According to HSE06 hybrid DFT, Be on the Al site (site 4 of 4) in Ga2Al4P3As3 in P3m1 (on 1 of 16 sublattice sites) has a computed largest spacing between adjacent energy levels near the Fermi level of 1.852 eV and a computed HOMO-LUMO gap of 0.000 eV.
At the DD-r2SCANH level, Sb on the Hf site (site 1 of 2) in Pb3Hf2TiO9 in P3m1 (on 1 of 4 sublattice sites) shows a computed largest spacing between adjacent energy levels near the Fermi level of 2.514 eV, a computed HOMO-LUMO gap of 1.366 eV, a total magnetization of the cell of 1 Bohr magnetons and a maximum spin magnetic moment on a single atom of 0.353 Bohr magnetons.
At the HSE06 hybrid DFT level, In2AlN3 in P3m1 shows a computed largest spacing between adjacent energy levels near the Fermi level of 1.394 eV and a computed HOMO-LUMO gap of 1.394 eV.
According to HSE12s, a neutral Hg self-interstitial in Hg3ZnTe4 in Amm2 (32-atom supercell) has a computed largest spacing between adjacent energy levels near the Fermi level of 0.353 eV and a computed HOMO-LUMO gap of 0.353 eV.
According to r2SCAN+D3(BJ), S on the O site (1-fold site) in AgCrO3F in C2/m (on 1 of 12 sublattice sites) (remark: doubtful: the cell isn't fully relaxed) has a computed largest spacing between adjacent energy levels near the Fermi level of 1.187 eV and a computed HOMO-LUMO gap of 1.187 eV.
At the r2SCAN meta-GGA level, Ge substituting for Sn (site 1 of 2) in BaSrSn2Se4 in P2/m (1 in 8) shows a computed largest spacing between adjacent energy levels near the Fermi level of 1.323 eV and a computed HOMO-LUMO gap of 1.323 eV.
At the HSE06 hybrid DFT level, a two-dimensional crystal of TeAsCl shows a computed largest spacing between adjacent energy levels near the Fermi level of 2.465 eV and a computed HOMO-LUMO gap of 2.465 eV.
According to DFT (PBEsol), K on the Sr site in SrMgH4 in Cmc21 (12.5% K doping) has a computed largest spacing between adjacent energy levels near the Fermi level of 2.326 eV and a computed HOMO-LUMO gap of 0.000 eV.
According to r2SCAN+D3(BJ)-ATM, SrCu2SiS4 in I-42m has a computed largest spacing between adjacent energy levels near the Fermi level of 1.638 eV and a computed HOMO-LUMO gap of 1.638 eV. In the lab, SrCu2SiS4 (P3121) shows a band gap of 3.04 eV (powder, 295 K, diffuse reflectance).
At the r2SCAN meta-GGA level, a neutral Ni antisite on the I site in LiNi2IO6 in R3 (40-atom supercell) shows a computed largest spacing between adjacent energy levels near the Fermi level of 0.849 eV and a computed HOMO-LUMO gap of 0.580 eV.
At the RS-DDH level, Br on the I site (3-fold site) in SrIn2I4 in C2/m (on 1 of 20 sublattice sites) shows a computed largest spacing between adjacent energy levels near the Fermi level of 3.259 eV and a computed HOMO-LUMO gap of 3.259 eV.
According to DFT-LDA, Al4PAs3 in Amm2 has a computed largest spacing between adjacent energy levels near the Fermi level of 1.170 eV and a computed HOMO-LUMO gap of 1.170 eV.
At the HSE06 hybrid DFT level, Mo on the vanadium site in NaAgV2O4F4 in P2/c (on 1 of 8 sublattice sites) shows a computed largest spacing between adjacent energy levels near the Fermi level of 2.666 eV, a computed HOMO-LUMO gap of 2.666 eV, a total magnetization of the cell of 1 Bohr magnetons and a maximum spin magnetic moment on a single atom of 0.780 Bohr magnetons.
At the DD-RSH-CAM level, Ba3W2O9 in R-3c shows a computed largest spacing between adjacent energy levels near the Fermi level of 6.525 eV and a computed HOMO-LUMO gap of 6.525 eV.
According to HSE06 hybrid DFT, Co substituting for Ru in B20 RuGe in P213 (1 in 16) has a computed largest spacing between adjacent energy levels near the Fermi level of 0.363 eV, a computed HOMO-LUMO gap of 0.000 eV, a total magnetization of the cell of 1 Bohr magnetons and a maximum spin magnetic moment on a single atom of 1.647 Bohr magnetons. Experiment gives undoped RuGe (B20 cubic, P213) a band gap of 0.15 eV (ceramic, electrical resistivity).
At the r2SCAN+D4 level, InGa3Al4As8 in Pm shows a computed largest spacing between adjacent energy levels near the Fermi level of 1.221 eV and a computed HOMO-LUMO gap of 1.221 eV.